Computed values

HSE06 run on hexagonal PrInO₃ in P6₃cm (remark: 4f levels left out) finished: calculated band gap = 3.6 eV
DD-r2SCANH with spin-orbit coupling run on trigonal Cs₂SnO₁₂H₆ in P3̄ finished: calculated band gap = 7.2 eV
r2SCAN run on PrEu2 in I4/mmm (remark: 4f levels left out) finished: calculated band gap = 0.0 eV
r2SCAN+U run on Rb7KNa4Ce4F24 in P1 finished: calculated band gap = 2.4 eV
r2SCAN+rVV10 run on OsVTe3 in P21/m finished: calculated band gap = 0.0 eV
HSE06 run on monoclinic Zn₂As₂O₇ in C2/m finished: calculated band gap = 4.2 eV
HSE06 run on 4H-ZnS finished: calculated band gap = 3.4 eV; vs measured: band gap 3.85 eV (4H)
HSE06 run on α-quartz-type GaAsO₄ finished: calculated band gap = 5.4 eV
G0W0 with spin-orbit coupling run on CaMg3GeN4 in Cm finished: calculated band gap = 2.7 eV
r2SCAN run on monoclinic Ca₆Si₂O in P2₁/c finished: calculated band gap = 0.5 eV
an optimally tuned hybrid with spin-orbit coupling run on chalcopyrite CuGaSe₂ finished: calculated band gap = 1.4 eV; vs measured: band gap 1.67 eV (chalcopyrite)
HSE06 run on alpha-As₂Te₃ in C2/m finished: calculated band gap = 0.8 eV; vs measured: band gap 1.0 eV (monoclinic, 0 K)
r2SCAN0 run on rock-salt BaO in Fm3̄m finished: calculated band gap = 4.2 eV; vs measured: band gap 4.2 eV (single crystal)
HSEsol run on monoclinic Ca₇PbSn₄Se₁₆ in C2/m finished: calculated band gap = 1.0 eV
r2SCAN+rVV10 run on orthorhombic Th₃Al₄ in Immm finished: calculated band gap = 0.0 eV
GW (G0W0@r2SCAN) run on monoclinic PmS₂ in P2₁/c, start: r²SCAN (remark: 4f levels left out) finished: calculated band gap = 1.4 eV
HSE06 run on hexagonal Li₂Co₃NbO₈ in P6₃mc finished: calculated band gap = 3.5 eV
HSE06 run on triclinic Sr₃Ga₄O₉ in P1̄ finished: calculated band gap = 4.7 eV
B3LYP run on triclinic Ga₃Al₈BP₁₂ in P1 finished: calculated band gap = 2.9 eV
an optimally tuned hybrid with spin-orbit coupling run on Zn3Ta2O8 in C2/c finished: calculated band gap = 6.2 eV; vs measured: band gap 4.5 eV (powder, UV-Vis diffuse reflectance)
DD-r2SCANH with spin-orbit coupling run on orthorhombic SrSi₂ in Pnma finished: calculated band gap = 1.1 eV; vs measured: SrSi2 (P4332): band gap 0.04 eV (polycrystal, electrical transport)
HSE06 run on orthorhombic K₂PdF₅ in Cmcm finished: calculated band gap = 3.0 eV
HSEsol run on orthorhombic Ti₃GeO₈ in Cmmm finished: calculated band gap = 3.2 eV
HSEsol run on tetragonal ZnBeTe₂ in P4̄m2, nonmagnetic calculation finished: calculated band gap = 2.4 eV